Simulation summary

compound, symmetry, case, expt., theory, result
ε-InSe, P-6m2, at 6 GPa, "InSe (P-6m2) at ambient pressure: band gap = 1.31 eV (4 K, near-band-edge photoluminescence peak)", HSE06+D3(BJ), calculated band gap 1.44 eV
LuCoC (lutetium cobalt carbide), P4_2/mmc, -, -, rev-vdW-DF2, density of states within about 0.4 eV of the Fermi level 0.665 states/eV per atom; spin polarisation near the Fermi level -21.15 %; largest spin moment on one atom 0.393 μB
TiNbAu, P4/nmm, +0.8% uniaxial strain along [100], -, PBEsol, volume 16.8 Å³ per atom
Ba3SrO4 (barium strontium oxide), Pm-3m, -, -, WC, volume 20.1 Å³ per atom